Calculated properties

BaPd2SnSb(100) surface in #129, 9.3 Å thin film by HISS (remark: doubtful: it includes the strain energy of another functional's geometry) -> surface energy 0.78 J/m2
Y4Sc3GaC4O4 in #6 by SevenNet-0 (machine-learned potential) -> shear modulus (Hill average) 55.58 GPa, Young's modulus (Hill average) 145.5 GPa, highest zone-centre vibration of the computed cell 601.9 cm⁻¹, energy of mixing from YScCO and YGaCO in the R-3m structure 9.729 meV/atom, Poisson's ratio (Hill average) 0.309, longitudinal speed of sound in a polycrystal 6.638 km/s
ScPdGa in #187, neutral antisite scandium on the gallium sublattice (Sc_Ga), 36-atom supercell by HSE06 -> density of states within about 0.4 eV of the Fermi level 0.421 states/eV per atom
MnCr2SnO6 in #146 by r2SCAN0 -> computed widest gap near the Fermi level 4.491 eV, computed gap between filled and empty levels 4.491 eV, largest spin moment on one atom 4.381 μB
K2HfTaO6 in #225 by TM -> density of states within about 0.4 eV of the Fermi level 0.476 states/eV per atom
Cd2HfSnO6 in R3, neutral Li interstitial, 30-atom cell by PBEsol -> computed widest gap near the Fermi level 1.866 eV, computed gap between filled and empty levels 0.000 eV
Zn8SSe7 in #156, neutral vacancy on the zinc sublattice (V_Zn) (site 8 of 8), vs. pure elements, 48 atoms/cell by HSE06 (remark: doubtful: it includes the strain energy of another functional's geometry) -> defect formation energy 4.96 eV
Ti2TaSb in #123 by r2SCAN -> energy of formation -0.36 eV/atom
LiZn7Ag6 in #38 by r2SCAN -> density 8.658 g/cm³, mean distance to the nearest neighbour 2.683 Å, lattice constant a 4.420 Å, lattice constant b 4.419 Å, lattice constant c 21.84 Å, mean distance from Li to its 14 nearest neighbours 2.851 Å
La2AgCu in P4/mmm, (110) surface, 7.9 Å film by r2SCAN -> computed band gap 0.00 eV
Nb3Fe7CoAl in #156, neutral vacancy on the niobium sublattice (V_Nb) (next to 3 Al, 3 Co, 9 Fe and 1 Nb), vs. pure elements, 36 atoms/cell by MS-B86bl (remark: not the ground state; doubtful: it includes the strain energy of another functional's geometry) -> defect formation energy 3.39 eV
Sr2LaCu9 in #12, zinc at the copper position (Zn_Cu) (site 3 of 3), 1 of 27 replaced by WC (remark: doubtful: it includes the strain energy of another functional's geometry) -> substitution energy -0.28 eV
InGaZnO4 in R3m, Rh substituting for In, 1 in 4 by HSE06 -> computed widest gap near the Fermi level 2.643 eV, computed gap between filled and empty levels 2.643 eV; vs observed: undoped InGaZnO4 (R-3m): band gap = 3.27 eV (powder, optical gap)
UO2F2 in R-3m by r2SCAN0 -> computed widest gap near the Fermi level 5.921 eV, computed gap between filled and empty levels 5.921 eV
marcasite-type ruthenium dinitride, cadmium at the ruthenium position (Cd_Ru), 1 of 8 replaced by HSE06 -> substitution energy 1.66 eV
TiRhPdGa in #119, lead at the gallium position (Pb_Ga), 1 of 8 replaced by rev-vdW-DF2 -> density of states within about 0.4 eV of the Fermi level 0.602 states/eV per atom
MoSeTe in #58, nanosheet, 3-layer by HSE06+D3 -> cleavage energy 0.36 J/m2
In4AlAs5 in #82, mercury at the indium position (Hg_In), 1 of 16 replaced by HSE06 -> computed gap between filled and empty levels 0.000 eV
TiRhCu4 in #216, neutral vacancy on the titanium sublattice (V_Ti), 24-atom supercell by r2SCAN -> mean outward shift of the defect site's first shell of neighbours 0.016 Å, largest shift of a host atom 0.113 Å
Cd5S2Se3 in #119, neutral vacancy on the sulfur sublattice (V_S), vs. pure elements, 30 atoms/cell by PBEsol -> defect formation energy 2.78 eV
InGa5P2As4 in #6 by r2SCAN -> mean distance from In to its 4 nearest neighbours 2.554 Å, mean distance from Ga to its 4 nearest neighbours 2.436 Å
PbSnSeTe in #25, bismuth at the tellurium position (Bi_Te) (next to 4 Pb and 2 Sn), 1 of 8 replaced by r2SCAN -> lattice constant a 4.413 Å, lattice constant b 6.261 Å, lattice constant c 9.103 Å, mean distance from the doped site to its 6 nearest neighbours 3.189 Å, change in volume per atom 0.148 %
beta-silver gallate(100) surface, 8.2 Å thin film by HSE06 -> computed smallest direct gap 1.980 eV; vs observed: bulk AgGaO2 (Pna21): band gap = 2.19 eV (powder)
Cd2SPo in #122 by WC -> shear modulus (Hill average) 12.55 GPa, Young's modulus (Hill average) 34.64 GPa, elastic constant C11 58.83 GPa, elastic constant C12 42.69 GPa, elastic constant C13 43.23 GPa, elastic constant C33 56.41 GPa